Calculated properties

When Ta6Mo5Fe (Immm) is calculated with r2SCAN, the stiffness matrix element C11 is 345 GPa, the stiffness matrix element C12 is 144 GPa, the stiffness matrix element C13 is 193 GPa, the stiffness matrix element C22 is 387 GPa, the stiffness matrix element C23 is 144 GPa and the stiffness matrix element C33 is 347 GPa. When Sr8Mg2Zn (C2/m) is calculated with r2SCAN, the shortest Sr–Zn distance is 3.30 Å and the shortest Sr–Mg distance is 3.57 Å. We ran r2SCAN on InGeO3 (P-31m) and found that its B/G is 2.42, its compressional wave velocity is 5.78 km s⁻¹, its shear sound velocity is 2.98 km s⁻¹, its Debye-averaged speed of sound is 3.34 km s⁻¹, its Debye temp. is 407 K and its glass limit of κ_lat is 1.1 W m-1 K-1. As measured, AgNb3O8 (Ibam) has a volume of 11.16 Å³/atom (diffraction). We ran r2SCAN on AgNb3O8 (Cm) and found that its volume per atom is 15 A^3/atom. When BaCoPuSe3 (Cmcm) is calculated with r2SCAN+rVV10, the computed band gap E_g of the nonmetallic spin channel is 1.37 eV. When BaAu2SnSe4 (I222) is calculated with r2SCAN+rVV10, the shortest Au–Se distance is 2.45 Å, the shortest Sn–Se distance is 2.56 Å and the shortest Ba–Se distance is 3.39 Å. When YPt2Zn2 (P2_1/m) is calculated with r2SCAN, the 4d orbital population per Y atom (occupied states) is 2.2, the mean energy of the filled yttrium 4d states measured from the Fermi level is -3.00 eV, the 5d orbital population per Pt atom (occupied states) is 9.2, the mean energy of the filled platinum 5d states measured from the Fermi level is -3.36 eV, the 3d orbital population per Zn atom (occupied states) is 10 and the mean energy of the filled zinc 3d states measured from the Fermi level is -7.35 eV. When ZrSiAs2 (Pm) is calculated with r2SCAN, the average Bader volume per Zr atom is 13.9 Å³, the average Bader volume per Si atom is 14.4 Å³ and the average Bader volume per As atom is 23.2 Å³. When RbCoRhS3 (P2_1/m) is calculated with r2SCAN, the E_above_hull is 12 meV/atom, the cohesive energy is 4.08 eV/atom and the density is 4.43 g/cm3. When W2Mn2Fe2GaAl (P-4m2) is calculated with r2SCAN, the ρλ figure of merit along the worst transport axis is 70.4 ×10⁻¹⁶ Ω m². When Sr2Zn7F18 (P-1) is calculated with r2SCAN, the effective mass of holes at 7° to the b-axis is 6.2 m₀, the effective mass of holes at an angle of 23° to [111] is 10 m₀ and the effective mass of holes at an angle of 6° to [10−1] is 16 m₀. When LaScMgGe2 (I-4m2) is calculated with r2SCAN, the formation energy per atom is -0.8 eV/atom. We ran HSE06 on Tb6NiBr10 (P-1) (remark: 4f levels left out) and found that its computed band-gap energy is 0.8 eV. We ran HSE06 on K3GeF7 (P4/mbm) and found that its computed band-gap energy is 7.2 eV. We ran HSE06 on Cs2Mn(SeO4)2·6H2O (P2_1/c) and found that its computed band-gap energy is 4.3 eV. We ran HSE06 on BaLaO2I (P2_1/m) and found that its computed band-gap energy is 4.8 eV. We ran r2SCAN+rVV10 on C15H14O5 (P2_1) and found that its shortest C–H distance is 1.08 Å, its shortest C–O distance is 1.21 Å and its shortest C–C bond length is 1.34 Å. We ran r2SCAN+rVV10 on RbPuTe2 (P6_3/mmc) and found that its volume per atom is 39 A^3/atom. When Na2BiPaO6 (R3) is calculated with r2SCAN + SOC, the valence-band spin splitting is 13 meV, the k-linear spin-splitting coefficient of the valence band is 0.17 eV Å, the energy separation of the spin-split conduction bands is 4 meV and the spin-splitting coefficient α_CB is 0.09 eV Å. We ran r2SCAN on Pd5TlTe (P4/mmm) and found that its mean imaginary dielectric constant ε₂ due to interband transitions at wavelengths of 800 to 2500 nm is 41. We ran r2SCAN+U on NiAl2GeO6 (R3) and found that its electron effective mass is 14.00 m₀. When DyFe3(BO3)4 (P3121) is calculated with r2SCAN+U, the volume per atom is 10 A^3/atom. When MgAu7 (Fm-3m) is calculated with r2SCAN, the Au-5d N(E_F) per eV per Au atom is 0.10. We ran HSE06 on Li6MnFe(CO3)2(PO4)2 (Pm) and found that its computed min. direct gap is 4.33 eV. We ran r2SCAN on Fe2Ni (Cmcm) and found that its optical reflectivity R at 450 nm is 55 %, its optical reflectivity R at 550 nm is 57 %, its optical reflectivity R at 633 nm is 56 % and its optical reflectivity R at 650 nm is 56 %. We ran HSE06 on C14H4N4F6 (P-1) and found that its computed min. direct gap is 3.40 eV and its computed energy gap including spin-orbit interaction is 3.38 eV. We ran r2SCAN on Sc5Hf5Si6 (Amm2) and found that its average net Bader charge per Sc atom is 1.42 e, its average net Bader charge per Hf atom is 0.99 e and its average net Bader charge per Si atom is -2.01 e. We ran r2SCAN on Sr3Ga3NbSi2O14 (P321) and found that its B/G is 2.08, its compressional wave velocity is 6.07 km s⁻¹, its shear sound velocity is 3.29 km s⁻¹, its Debye-averaged speed of sound is 3.67 km s⁻¹, its Debye temp. is 462 K and its glass limit of κ_lat is 1.3 W m-1 K-1. We ran r2SCAN + SOC on C13H9BrF5N (Pc) and found that its valence-band spin splitting is 1 meV, its k-linear spin-splitting coefficient of the valence band is 0.05 eV Å and its energy separation of the spin-split conduction bands is 0.00 meV. When Ca3BiP (Pmmn) is calculated with r2SCAN shifted to the HSE06 gap + SOC, the computed optical absorption onset relative to E_g is 0.47 eV, the energy at which direct absorption first reaches 10 per micrometre is 1.73 eV, the absorption coefficient at 589 nm from direct transitions is 18 per μm and the η_max of an ideal 0.5 μm thick solar cell (direct transitions only) is 19.4 %. We ran HSE06 on K2PmSmSe4 (P2/m) (remark: 4f levels left out) and found that its computed band-gap energy is 2.6 eV. We ran r2SCAN+U shifted to the HSE06 gap on VMoF6 (Fm-3m) and found that its absorption coefficient at 589 nm from direct transitions is 0.00 per μm and its η_max of an ideal 0.5 μm thick solar cell (direct transitions only) is 0.3 %.